Calculated properties

Within rev-vdW-DF2, monoclinic AlBNP in C2/m, #12 (external pressure of 5 GPa) is found to have an average volume per atom of 12 Å3/atom.
trigonal Na2MnF6 in P-31m, #162 (ferromagnetic configuration) was studied in hybrid DFT (HSE06), where its calculated band gap Eg equals 5.4 eV.
When Nb (Im-3m) is measured, the Poisson's ratio is 0.397 (293 K, isotropic aggregate). When Nb (bcc, Im-3m) is measured, the shear modulus is 37.5 GPa (polycrystal, 298 K, commercial purity) and the Young's modulus is 110 GPa. Within SevenNet-l3i5 (machine-learned potential), cubic niobium metal in Fd-3m, #227 is found to have a G_VRH of 35.08 GPa, an aggregate Young's modulus Y (VRH) of 99.14 GPa, a C11 of 223.4 GPa, a C12 of 173.3 GPa, a C44 of 43.92 GPa and a Voigt-Reuss-Hill Poisson ratio ν_VRH of 0.413.
Within PBEsol+SOC, cubic Co7In in Fm-3m, #225 (remark: doubtful) is found to have an electronic DOS in a window of about ±0.2 eV centered on the Fermi energy of 1.636 states/eV per atom.
Within Stillinger-Weber (force field), rhombohedral Hg2Zn3Se3Te2 in R3m, #160 is found to have an average volume per atom of 27 Å3/atom.
Within DFT (r2SCAN), GaAl2PAs2 in Imm2 (-2% biaxial strain in the (100) plane) is found to have an E_strain of 9.821 meV/atom and an average in-plane normal stress (+ tensile, − compressive) of -3.621 GPa.
Within PET-MAD-S 1.6 (machine-learned potential), V2In in Cmcm is found to have a minimum optical phonon frequency ω_min at the Γ point (imaginary modes negative) of 86.02 cm⁻¹.
When unstrained ZnSiO3 (C2/c) is measured, the volume is 11.05 Å³/atom (diffraction). Within SevenNet-l3i5 (machine-learned potential), rhombohedral zinc metasilicate in R32, #155 (under biaxial strain of -1% in the (0001) plane) is found to have an average volume per atom of 9 Å3/atom.
Within DFT (r2SCAN), Bi2RuTiO6 in R-3m (at 1.5 GPa) (remark: doubtful: the gap is so narrow that the bands may be crossed or inverted) is found to have a calculated smallest direct gap of 0.038 eV.
trigonal La2Y3ScO9 in P3m1, #156 was studied in hybrid DFT (HSE06), where its lattice parameter a equals 3.707 angstrom, its c-axis lattice parameter equals 17.64 angstrom, its density equals 5.802 g/cm3 and its mean nearest-neighbour (NN) spacing equals 2.274 angstrom.
tetragonal TiRhCoTl in I-4m2, #119 was studied in hybrid DFT (HSE06), where its electronic DOS in a window of about ±0.4 eV centered on the Fermi energy equals 0.288 states/eV per atom and its largest local spin magnetic moment μ_spin equals 1.816 μB.
Within hybrid DFT (HSE06), orthorhombic Cd4SeSPo2 in Fmm2, #42 is found to have an E − E(I-4 ordering) of 20.39 meV/atom.
rhombohedral CsBiS2 in R3m, #160 (lattice fixed to that of RbBiS2) was studied in PET-OMat-S (machine-learned potential), where its bulk modulus equals 47 GPa.
TiVNb2S8 in P-3m1 was studied in DFT (r2SCAN), where its electronic DOS in a window of about ±0.4 eV centered on the Fermi energy equals 0.476 states/eV per atom, its spin polarization near the Fermi level equals 30.71 % and its largest local spin magnetic moment μ_spin equals 1.208 μB.
cubic VAu3 in Pm-3m, #221 was studied in DFT-LDA, where its bulk modulus equals 180 GPa.
Hg2Mg2SSe3 in P3m1 was studied in GW (G0W0@HSE06), where its calculated smallest direct gap equals 1.493 eV.